First-principles data

Task: estimate the LDA result for α-PbO2-type GeO2 [Pbcn] (-3% biaxial strain in the (010) plane).
Answer: volume 8.9 Å³ per atom
When unstrained GeO2 (P42/mnm) is measured, the volume is 9.20 Å³/atom (diffraction).

Q: What does SOGGA give for Fe5Co2Ni [Cmm2] (+1% uniaxial strain along [100])?
A: The density of states within about 0.2 eV of the Fermi level is 1.140 states/eV per atom, the spin polarisation near the Fermi level is -34.93 % and the largest spin moment on one atom is 2.410 μB.

Task: estimate the HSE result for Ag2SnS2Te [Cmc21] (+1% uniaxial strain along [100]).
Answer: longest distance from S to its first shell of neighbours 2.585 Å and mean transverse strain -0.318 %

Q: What does HSE06+D3(BJ) give for Mo3SnS2Se6 [P3m1, trigonal]?
A: The computed band gap is 0.00 eV.

Q: What does PET-OMat-S (machine-learned potential) give for SrLi2Se2 (strontium lithium selenide) [C2/c, monoclinic]?
A: The shear modulus (Hill average) is 13.33 GPa, the Young's modulus (Hill average) is 35.13 GPa, the Poisson's ratio (Hill average) is 0.318, the longitudinal speed of sound in a polycrystal is 3.813 km/s, the transverse speed of sound in a polycrystal is 1.970 km/s and the elastic Debye temperature is 224.3 K.

Q: What does rev-vdW-DF2 give for Sn2Ge2SeTe3 [Pm, monoclinic] (ε_[010] = +1.6%, uniaxial)?
A: The energy relative to the unstrained cell is 0.884 meV/atom and the uniaxial stress, positive in tension is 0.626 GPa.

Q: What does TM give for Sn3S2Te4 [P3m1]?
A: The computed band gap is 0.00 eV.

Task: estimate the r²SCAN result for WNi8 intermetallic [I4/mmm, tetragonal] (uniaxially strained by +2.4% along [100], zero transverse strain).
Answer: density of states within about 0.2 eV of the Fermi level 1.207 states/eV per atom, energy relative to the unstrained cell 7.494 meV/atom and uniaxial stress, positive in tension 8.671 GPa

Task: estimate the GGA-PBEsol result for AgCuCd4 intermetallic [C2/m, monoclinic].
Answer: volume 17.9 Å³ per atom

Q: What does optB88-vdW give for IrPd2 intermetallic [Pnma, orthorhombic]?
A: The density of states within about 0.4 eV of the Fermi level is 1.451 states/eV per atom.

Task: estimate the GGA-PBEsol result for Y4IrTe3 (yttrium iridium telluride) [I4/mmm, tetragonal].
Answer: energy of formation -1.05 eV per atom

Task: estimate the SevenNet-l3i5 (machine-learned potential) result for Co4Ni3Cu [P2/m] (-1% uniaxial strain along [010]).
Answer: volume 10.9 Å³ per atom

Task: estimate the N12 result for FeCoSi (iron cobalt silicide) [Pnma, orthorhombic] (-1.2% (010) biaxial strain).
Answer: density of states within about 0.4 eV of the Fermi level 1.204 states/eV per atom, spin polarisation near the Fermi level -10.46 % and largest spin moment on one atom 0.398 μB

Task: estimate the HSE06+D3(BJ) result for C2H2N6O4 [P2_1/c, monoclinic] (4 GPa).
Answer: computed smallest direct gap 4.710 eV

Q: What does GGA-PBEsol give for Cd4Pd2GaAl intermetallic [P-6m2, hexagonal] (+1.2% (0001) biaxial strain)?
A: The density of states within about 0.2 eV of the Fermi level is 0.236 states/eV per atom and the mean in-plane stress, positive in tension is 2.575 GPa.

Q: What does N12 give for V2GaCl6 (vanadium gallium chloride) [C2/m, monoclinic]?
A: The largest spin moment on one atom is 2.368 μB.

Q: What does PBE0@PBE give for W2S2SeTe [P3m1]?
A: The computed smallest direct gap is 2.541 eV.

Task: estimate the PET-OMat-S (machine-learned potential) result for ZrNbPd12Sb2 (zirconium niobium palladium antimonide) [I4/mmm, tetragonal] (uniaxially strained by +1.6% along [100], zero transverse strain).
Answer: energy relative to the unstrained cell 2.402 meV/atom and uniaxial stress, positive in tension 2.860 GPa

Task: estimate the r²SCAN result for SrNiPdGe (strontium nickel palladium germanide) [P-6m2, hexagonal].
Answer: density of states within about 0.2 eV of the Fermi level 0.540 states/eV per atom

Q: What does r²SCAN give for Al4BAs4Sb [R3m, rhombohedral]?
A: The density is 4.006 g/cm³, the mean distance to the nearest neighbour is 2.375 Å, the lattice constant a is 3.973 Å, the lattice constant c is 49.13 Å and the mean distance from the Al site to its 4 nearest neighbours is 2.479 Å.

Task: estimate the HSE result for Ni2GeO4 (nickel orthogermanate) [Fd-3m, cubic] (ε_[110] = +1.5%, uniaxial).
Answer: net moment 0.57 μB per atom

Task: estimate the SevenNet-0 (machine-learned potential) result for MnWC2 (manganese tungsten carbide) [P6_3/mmc, hexagonal].
Answer: volume 9.8 Å³ per atom

Task: estimate the GGA-PBEsol result for MoWCo4Ni2 intermetallic [Cmmm, orthorhombic] (+1.2% (010) biaxial strain).
Answer: volume 11.4 Å³ per atom

Task: estimate the PET-OMat-S (machine-learned potential) result for Cu2NaKRb2P2 [Pm, monoclinic].
Answer: lowest optical phonon at the zone centre (negative if imaginary) 58.11 cm⁻¹

Task: estimate the r²SCAN+D3(BJ) result for K2UO4 (potassium monouranate) [Cmmm, orthorhombic] (remark: doubtful).
Answer: mean electron mass 8.42 electron masses

Task: estimate the WC result for HfV intermetallic [Pm-3m, cubic] (↑↑↓↓ spin order).
Answer: net moment 0.00 μB per atom

Task: estimate the r²SCAN result for PbHgSSe [R-3m].
Answer: energy of formation -0.37 eV per atom

Q: What does LDA give for TiWPtCu intermetallic [Pm, monoclinic] (remark: doubtful: it includes the strain energy of another functional's geometry)?
A: The energy of formation is -0.22 eV per atom.

Q: What does AM05 give for ScSbS [P4/nmm, tetragonal] (ε_[001] = +3%, uniaxial)?
A: The density of states within about 0.2 eV of the Fermi level is 0.127 states/eV per atom.

Q: What does vdW-DF3-opt1 give for L12 Ru3Nb [Pm-3m, cubic] (uniaxially strained by +2.4% along [110], zero transverse strain)?
A: The density of states within about 0.2 eV of the Fermi level is 1.187 states/eV per atom and the mean Fermi velocity is 4.547 10⁵ m/s.

Task: estimate the HSE result for CaIn2I4 [C2/m].
Answer: computed smallest direct gap 3.015 eV

Q: What does MGGAC give for RbCuF6 (rubidium copper fluoride) [R-3m, rhombohedral]?
A: The hole mass (harmonic mean over directions) is 5.046 m_e.